Nb2AlN in P63/mmc, -2.4% biaxial strain in the (10-10) plane; HSE06 hybrid DFT; theoretical band gap E$_{g}$: 0.00 eV
ordered W$_{0.5}$Mo$_{0.5}$IrCo$_{2}$ in Amm2, No. 38, +0.5% biaxial strain in the (001) plane; PBEsol+DMFT; theoretical band gap E$_{g}$: 0.00 eV
TiPdSi$_{2}$ in P4/mmm, No. 123, +1% biaxial strain in the (001) plane; r2SCAN meta-GGA; theoretical band gap E$_{g}$: 0.00 eV
Mg3Zn4STe6 in R3m; HSE06 hybrid DFT; theoretical band gap E$_{g}$: 2.32 eV
Nb3Mo3PbGe in R3; HSE06 hybrid DFT; theoretical band gap E$_{g}$: 0.00 eV
Al$_{2}$F$_{3}$ in C2/m, No. 12; r2SCAN meta-GGA; theoretical band gap E$_{g}$: 0.00 eV
MoPt5 in P-62m; DFT (PBEsol); theoretical band gap E$_{g}$: 0.00 eV
CdMoF6 in R-3, +0.8% biaxial strain in the (0001) plane; DFT (PBEsol) (remark: doubtful: the gap is so narrow that the bands may be crossed or inverted); theoretical band gap E$_{g}$: 0.03 eV
CaPb$_{2}$Te$_{3}$ in I4/mmm, No. 139; HSE06 hybrid DFT; theoretical band gap E$_{g}$: 1.59 eV
TcCl6 in P-31m; r2SCAN meta-GGA; theoretical band gap E$_{g}$: 0.00 eV
Hf4TiS5Se5 in P3m1, +2% biaxial strain in the (0001) plane, other dimensions held; HSE06+D3(BJ); theoretical band gap E$_{g}$: 0.94 eV
InVO$_{4}$-V, -1% biaxial strain in the (100) plane; HSE06 hybrid DFT; theoretical band gap E$_{g}$: 3.09 eV
CaIrAl$_{4}$Si$_{2}$ in P4/mmm, No. 123; HSE12; theoretical band gap E$_{g}$: 0.00 eV
ordered Mg$_{0.5}$Hg$_{0.25}$Zn$_{0.25}$S in I-42m, No. 121; r2SCAN meta-GGA; theoretical band gap E$_{g}$: 2.18 eV
CdPb$_{2}$Br$_{6}$ in R-3m, No. 166; MS0; theoretical band gap E$_{g}$: 2.89 eV
PdAg$_{3}$ in P6$_{3}$/mmc, No. 194; HSEsol; theoretical band gap E$_{g}$: 0.00 eV
DyCuPb in P6$_{3}$mc, No. 186; HSE06 hybrid DFT; theoretical band gap E$_{g}$: 0.00 eV
HfAl$_{2}$F$_{8}$ in C2/m, No. 12, +1% biaxial strain in the (010) plane; GW (G0W0@HSE06); theoretical band gap E$_{g}$: 6.63 eV
Zr$_{2}$GaB in R-3m, No. 166; r2SCAN+rVV10; theoretical band gap E$_{g}$: 0.00 eV
InGeP in P3m1, +0.75% biaxial strain in the (0001) plane; HSE06 hybrid DFT; theoretical band gap E$_{g}$: 0.65 eV
Ce$_{2}$PdIn$_{8}$ in P4/mmm, No. 123; r2SCAN meta-GGA; theoretical band gap E$_{g}$: 0.00 eV; vs expt.: band gap = 0 eV (a metal, no gap)
V$_{6}$NO in R-3, No. 148; PBEsol+SOC; theoretical band gap E$_{g}$: 0.00 eV
NaFeS$_{2}$ in I-42d, No. 122; r2SCAN meta-GGA; theoretical band gap E$_{g}$: 1.17 eV
CS$_{2}$ in Pbcn, No. 60, at 1.5 GPa; r2SCAN0; theoretical band gap E$_{g}$: 4.13 eV
LaCoH$_{5}$ in Immm, No. 71, at 8 GPa; HSEsol; theoretical band gap E$_{g}$: 0.00 eV
Rb$_{2}$CdGeSe$_{4}$ in I-4, No. 82; r2SCAN0; theoretical band gap E$_{g}$: 3.39 eV
MgIrSn$_{2}$ in Cmcm, No. 63; DFT (PBEsol); theoretical band gap E$_{g}$: 0.00 eV
WSe2 in P-6m2, at 4 GPa; GW (G0W0@PBEsol); theoretical band gap E$_{g}$: 1.48 eV; vs expt.: WSe2 (P-6m2): optical gap = 1.74 eV (film, 1 layer, 0 K, photoluminescence of the neutral exciton)
ScIrCoGe in F-43m, No. 216; HSE06 hybrid DFT; theoretical band gap E$_{g}$: 0.00 eV
CuAlF$_{4}$ in P-43m, No. 215, at 6 GPa; mBJ; theoretical band gap E$_{g}$: 1.76 eV
monoclinic Cu$_{2}$GeS$_{3}$, -1% biaxial strain in the (100) plane; GLLB-SC; theoretical band gap E$_{g}$: 1.26 eV; vs expt.: unstrained Cu2GeS3 (Cc): band gap = 1.59 eV (exciton photoluminescence)
PF$_{3}$ in Ama2, No. 40, -1.5% biaxial strain in the (100) plane; HSE06+D3; theoretical band gap E$_{g}$: 7.25 eV